Simulation summary

compound; space group; case; theory; remark; result; expt.
SnGe5S2Te4; #8; -; HSE06; -; "calculated minimum direct band gap 0.791 eV; hole effective mass mh* harmonically averaged over directions 0.197 m0"; -
BiCuSeO; #129; -; r2SCAN; without LO-TO splitting; highest optical phonon frequency at Γ 419 cm-1; -
Ba2Cu3AgO4; #12; -; PBEsol; without LO-TO splitting; highest optical phonon frequency at Γ 622 cm-1; -
TiAg2Zn; #139; -; r²SCAN-L; -; volume per atom 16.3 Å³/atom; -
SrAlSiO4F; #15; -; r²SCAN+D3(BJ)-ATM; -; volume per atom 11.4 Å³/atom; -
TiSn2S3Se3; #156; -; vdW-DF3-opt1; -; ΔHf -0.69 eV per atom; -
magnesium scandium selenide; #121; -; MACE-MPA-0+D3(BJ) (machine-learned potential); -; ΔHf -1.36 eV per atom; -
SrAg2P2; #139; in the unit cell of SrPd2P2; r2SCAN; -; ρλ along the c-axis 59.19 10⁻¹⁶ Ω m²; -
SrN3Cl; P21/m; -; PBEsol; -; "average electronic part of the relative permittivity 3.330; n∞ (orientational average) 1.825"; -
InCdBiCl6; #149; -; PBEsol; -; static dielectric constant 14.2; -
BaSr5SPo3Te2; #8; -; PBEsol; -; ΔHf -1.67 eV per atom; -
ordered CdIn0.5Ga1.5O4; #166; -; r2SCAN; -; "volumetric mass density 6.700 g/cm3; mean nearest-neighbor separation 2.041 Å; lattice parameter along the a axis 6.115 Å; cell parameter along the c axis 15.54 Å; average Cd-site bond length (4 nearest neighbors) 2.158 Å"; -
Al6PAs2Sb3; #156; (0001) in-plane biaxial strain of -1.5%; PET-OMat-S (machine-learned potential); -; "strain energy 4.687 meV per atom; average of the two in-plane principal stresses (tension taken as positive) -1.926 GPa"; -
Cu2CdI4; #121; -; GFN1-xTB (tight binding); -; softest optical mode frequency at q = 0 (negative if unstable) 54.28 cm-1; -
ordered Cd0.25Hg0.75S0.5Te0.5; #160; -; PBEsol; -; "single-crystal elastic constant C44 11.67 GPa; VRH Poisson's ratio 0.367; longitudinal sound velocity vl (polycrystalline) 3.022 km s⁻¹; shear sound speed (polycrystalline) 1.386 km s⁻¹; ΘD (elastic) 150.2 K"; -
InNbO4; Cmcm; -; PET-OMat-S+D3(BJ) (machine-learned potential); -; volume per atom 15.1 Å³/atom; InNbO4 (P2/c): volume = 11.96 Å³/atom (diffraction)
CsSrCO3F; #187; (11-20) in-plane biaxial strain of -0.75%; r²SCAN+D3(BJ)-ATM; -; volume per atom 17.3 Å³/atom; -
magnesium aluminium oxide spinel; -; under uniaxial strain of +1.6% in the [110] direction; mTASK; -; calculated Eg 8.19 eV; -
VSbO5; #15; -; r2SCAN; -; hole effective mass mh* harmonically averaged over directions 3.514 m0; -
MgAu2GeO4; #82; -; MACE-MPA-0 (machine-learned potential); without LO-TO splitting; highest optical phonon frequency at Γ 693 cm-1; -
Co2Ni3Ag; #123; (001) in-plane biaxial strain of -1.5%; r2SCAN; -; magnetization M 0.99 μ_B/atom; -
In3Al4P7; #160; under uniaxial strain of +1.2% in the [1-100] direction; PBEsol; -; "softest optical mode frequency at q = 0 (negative if unstable) 36.53 cm-1; average electronic part of the relative permittivity 9.335; n∞ (orientational average) 3.055"; -
Mg2CdN2; #139; -; PET-OMat-S (machine-learned potential); -; "single-crystal elastic constant C44 11.02 GPa; VRH Poisson's ratio 0.332"; -
Zn2Sn; Fm-3m; -; PET-MAD-S 1.6 (machine-learned potential); -; "longitudinal sound velocity vl (polycrystalline) 3.349 km s⁻¹; shear sound speed (polycrystalline) 1.266 km s⁻¹; ΘD (elastic) 154.3 K"; -